Formula & Space group & experimental value & Method & Result \\
\hline
NaFeO2 & Pna21 & a = 5.672, b = 7.136, c = 5.377 Å (diffraction, on the paper's own axes) & revPBE & cell length a 5.792 Å; lattice constant b 7.164 Å; c-axis length 5.524 Å \\
Pb2VO2(SeO3)2Cl & P21, #4 & a = 8.333, b = 5.317, c = 10.71 Å (single crystal, 293 K, single-crystal X-ray diffraction, on the paper's own axes) & PBE+U & cell length a 8.601 Å; lattice constant b 5.367 Å; c-axis length 11.022 Å; β 112.55 degrees \\